BaSrTi2O6 (Pm) by TPSS -> electron effective mass 0.65 m_e
WMoTe4 (P-3m1), -1.6% biaxial strain parallel to (0001) by LDA -> electron effective mass 0.44 m_e
Ta2O5 (Cm) by LDA (remark: doubtful: the differences between the cells may be largely numerical noise or rounding) -> electron effective mass 2.26 m_e
AlB7P8 (Fmm2) by rev-vdW-DF2 -> electron effective mass 0.30 m_e
GaBP2 (P-4m2) by WC (remark: doubtful: the gap is so narrow that the bands may be inverted) -> electron effective mass 0.25 m_e
Na2SeO (P31m) by LDA -> electron effective mass 0.40 m_e
Pb3MgSnS5 (I4mm), in the unit cell of Pb3CdSnS5 by PBEsol -> electron effective mass 0.22 m_e
γ-Si3N4 (Fd-3m), at 6 GPa by PBE -> electron effective mass 0.38 m_e [expt.: Si3N4 (amorphous): electron mass = 0.5 m_e (film, approximate value)]
Pb2ZrTiO6 (R3m) by PBEsol -> electron effective mass 1.19 m_e
CaSrHf2O6 (Pmm2), on the lattice of CaSrTi2O6 by r²SCAN -> electron effective mass 0.60 m_e
Cs2MoNaF6 (Fm-3m) by PW91 (remark: doubtful) -> electron effective mass 7.43 m_e
CsNaF2 (R-3m), +1.5% biaxial strain parallel to (0001) by PBEsol -> electron effective mass 0.44 m_e
Zr3Hf3N8 (Imm2) by PBE -> electron effective mass 0.26 m_e
Sn3S4Se2 (Cm), -1.5% biaxial strain parallel to (001) by PBE+D3(BJ) (remark: doubtful) -> electron effective mass 0.33 m_e
GaBNAs (P-6m2) by r²SCAN+D4 -> electron effective mass 0.11 m_e
α-GaAsO4 (P3121), +3% biaxial strain in the (11-20) plane by LDA -> electron effective mass 0.47 m_e
Ga2AlAs3 (Cm), -1% uniaxial strain along [100] by PBE -> electron effective mass 0.04 m_e
Pb2TiSnO6 (P4/mmm), in the unit cell of Ba2TiSnO6 by PBE (remark: doubtful) -> electron effective mass 0.43 m_e
Sr2ZrPbO6 (Fm-3m) by PBEsol -> electron effective mass 0.38 m_e
Sc2Ge2S5 (P-3m1) by GLLB-SC -> electron effective mass 0.41 m_e
InAl2N3 (Cc), -2.25% biaxial strain in (001), no Poisson relaxation by PBEsol -> electron effective mass 0.25 m_e
HfTi3O8 (R-3m), in the unit cell of HfZr3O8 by PBEsol -> electron effective mass 1.22 m_e
HfSiO4 (P2) by LDA -> electron effective mass 0.66 m_e
CuCl (F-43m), in the unit cell of CuBr by PBE+U -> electron effective mass 0.33 m_e [expt.: unstrained CuCl (γ, F-43m): electron mass = 0.415 m_e]
MnBr2 (C2/m) by MS2 (remark: doubtful) -> electron effective mass 1.81 m_e
delafossite CuRhO2 (R-3m), shear strain of +1.5% between the [0001] and [1-100] directions by r²SCAN (remark: doubtful) -> electron effective mass 0.56 m_e
GaAl6N7 (R3m), +0.5% biaxial strain parallel to (0001) by PBEsol -> electron effective mass 0.38 m_e
beta-Zn2V2O7 (C2/m), at 12 GPa by LDA -> electron effective mass 1.27 m_e
AlB3N4 (Imm2), at 2 GPa by r²SCAN -> electron effective mass 0.60 m_e
defect chalcopyrite CdGa2Se4 (I-4), -1% biaxial strain in the (001) plane by PBE -> electron effective mass 0.14 m_e [expt.: unstrained CdGa2Se4 (I-4): electron mass = 0.14 m_e (single crystal, 13 K, analysis of measured exciton spectra)]
BeCdZnSe3 (P3m1) by AM05 -> electron effective mass 0.12 m_e
SiSSe (P3m1) by LDA (VWN) -> electron effective mass 0.31 m_e